We ran DFT (PBEsol) on Rh4Sb4SeS3 [R3, No. 146] (under biaxial strain of -1.5% in the (0001) plane) and found that its calculated band gap is 0.8 eV.

We ran DFT (PBEsol) on Al5Co6W [Cmmm, No. 65] (nonmagnetic calculation) and found that its volume is 12 Å³/atom.

When C7H9N [C2/c, No. 15] is calculated with PET-MAD-S 1.6+D3(BJ) (machine-learned potential), the volume is 9 Å³/atom. In experiments on it, the volume is 9.41 Å³/atom (150 K, diffraction).

When SbGaO2S [P4mm, No. 99] is calculated with MS1, the electron effective mass is 0.33 m_e.